alpha-Cr2O3: theory against experiment

Debye temperature
- lab: 755.7 K (α-Al2O3 type (trigonal), single crystal, 293 K, from elastic constants, from Hill average moduli, ultrasonic pulse)
- lab: 600 K (measured at about half the Debye temperature)
- calculated, r2SCAN+U: 748 K

C33
- lab: 362 GPa (eskolaite, 298 K)
- calculated, HSEsol: 385 GPa
- calculated, r2SCAN: 357 GPa
- calculated, HSE06+D3: 379 GPa
- calculated, PBE0: 371 GPa
- calculated, PBEsol: 352 GPa
- calculated, r2SCAN+D3: 362 GPa
- calculated, AM05: 348 GPa
- calculated, rVV10: 320 GPa
- calculated, r2SCAN+U: 355 GPa
- calculated, HSE06: 370 GPa
- calculated, LDA: 396 GPa
- calculated, PBE: 324 GPa
- calculated, vdW-DF3-opt2: 338 GPa
- calculated, rev-vdW-DF2: 334 GPa

Poisson's ratio
- lab: 0.276 (α-Al2O3 type (trigonal), single crystal, 293 K, Hill average, ultrasonic pulse)
- calculated, r2SCAN+U: 0.28
- calculated, PBE+D3: 0.299
- calculated, PBE: 0.293
- calculated, r2SCAN: 0.282
- calculated, B3LYP: 0.268
- calculated, BLYP: 0.28
- calculated, PBEsol: 0.308
- calculated, rev-vdW-DF2: 0.3
- calculated, vdW-DF-cx: 0.304
- calculated, LDA: 0.33
- calculated, HSE06: 0.275
- calculated, PBE0: 0.276
- calculated, BEEF-vdW: 0.28
- calculated, SCAN: 0.279

C11
- lab: 374 GPa (single crystal)
- calculated, PBE: 308 GPa
- calculated, PBE0: 387 GPa
- calculated, LDA: 281 GPa
- calculated, r2SCAN: 365 GPa
- calculated, HSE06+D3: 394 GPa
- calculated, vdW-DF-cx: 307 GPa
- calculated, revPBE+D3: 310 GPa
- calculated, rev-vdW-DF2: 309 GPa
- calculated, LAK: 378 GPa
- calculated, r2SCAN+D3: 370 GPa
- calculated, PBEsol: 306 GPa
- calculated, HSE06: 385 GPa
- calculated, AM05: 290 GPa
- calculated, HSEsol: 399 GPa

Formation energy
- lab: -1139.7 kJ/mol, or -2.3624 eV/atom (formation enthalpy, 298 K)
- lab: -1140 kJ/mol, or -2.363 eV/atom (formation enthalpy, trigonal, 298 K)
- calculated, r2SCAN+rVV10: -2.488 eV/atom
- calculated, r2SCAN+D3: -2.453 eV/atom
- calculated, r2SCANh: -2.517 eV/atom
- calculated, r2SCAN0: -2.607 eV/atom
- calculated, HSE06+D3: -2.384 eV/atom
- calculated, PBE0: -2.364 eV/atom
- calculated, PBEsol: -2.013 eV/atom
- calculated, revPBE+D3: -1.885 eV/atom
- calculated, HSEsol: -2.441 eV/atom
- calculated, r2SCAN: -2.435 eV/atom
- calculated, PBE: -1.975 eV/atom
- calculated, LDA: -2.202 eV/atom
- calculated, HSE06: -2.354 eV/atom
- calculated, BLYP: -2.122 eV/atom

Bulk modulus
- lab: 224 GPa (corundum)
- lab: 232.5 GPa
- lab: 233.9 GPa (α-Al2O3 type (trigonal), single crystal, 293 K, adiabatic, Hill average, ultrasonic pulse)
- lab: 231 GPa (eskolaite, corundum type, 300 K)
- calculated, LDA: 227 GPa
- calculated, vdW-DF3-opt2: 216 GPa
- calculated, vdW-DF2: 193 GPa
- calculated, PBE: 207 GPa
- calculated, BLYP: 196 GPa
- calculated, r2SCAN+rVV10: 240 GPa
- calculated, r2SCANh: 242 GPa
- calculated, r2SCAN: 234 GPa
- calculated, PBE0: 240 GPa
- calculated, r2SCAN+U: 233 GPa
- calculated, HSE06: 239 GPa
- calculated, vdW-DF-cx: 217 GPa
- calculated, MS2: 232 GPa
- calculated, optB88-vdW: 215 GPa

Longitudinal speed of sound
- lab: 8.72 km/s (α-Al2O3 type (trigonal), single crystal, 293 K, Hill average, ultrasonic pulse)
- lab: 8.8 km/s (α-corundum structure, polycrystal)
- calculated, r2SCAN+U: 8.7 km/s

Lattice constant c
- lab: 13.51 Å
- lab: 13.599 Å
- lab: 13.59 Å (corundum)
- lab: 13.599 Å (corundum)
- calculated, PBE: 13.81 Å
- calculated, vdW-DF3-opt2: 13.75 Å
- calculated, HSE06: 13.59 Å
- calculated, PBEsol: 13.74 Å
- calculated, revPBE+D3: 13.74 Å
- calculated, r2SCAN: 13.65 Å
- calculated, rVV10: 13.85 Å
- calculated, r2SCAN+rVV10: 13.61 Å
- calculated, LDA: 13.83 Å
- calculated, revPBE: 13.87 Å
- calculated, PBE0: 13.59 Å
- calculated, vdW-DF-cx: 13.73 Å
- calculated, MS2: 13.66 Å
- calculated, r2SCANh: 13.59 Å

Static dielectric constant
- lab: 11.9
- lab: 13.3
- lab: 12 (at 1.75-2 MHz)
- lab: 12.83 (average over crystal directions)
- calculated, RPBE: 15.1
- calculated, PBEsol: 16.3
- calculated, PBE0: 10.2
- calculated, PBE+D3: 15.2
- calculated, r2SCAN, with HSE06's ε∞: 10.3
- calculated, HSE06: 10.3
- calculated, HSE06+D3: 10
- calculated, LDA: 20.3
- calculated, r2SCAN+D3, with HSE06's ε∞: 10.2
- calculated, PBEsol+U: 11.2
- calculated, revPBE: 15.1
- calculated, r2SCAN+rVV10, with HSE06's ε∞: 10.1
- calculated, PBE: 15.3
- calculated, B3LYP: 11.1

Lattice constant a
- lab: 4.94 Å (corundum)
- lab: 4.954 Å (hexagonal)
- lab: 4.95 Å (D5_1 type (corundum))
- calculated, r2SCAN: 4.947 Å
- calculated, PBE: 4.939 Å
- calculated, HSE06+D3: 4.919 Å
- calculated, HSE06: 4.949 Å
- calculated, PBE+U: 5.025 Å
- calculated, PBEsol: 4.847 Å
- calculated, LDA: 4.711 Å
- calculated, revPBE+D3: 4.917 Å
- calculated, rVV10: 4.968 Å
- calculated, HSEsol: 4.905 Å
- calculated, r2SCAN+U: 4.966 Å
- calculated, PBE0: 4.95 Å
- calculated, r2SCANh: 4.946 Å
- calculated, vdW-DF2: 5.051 Å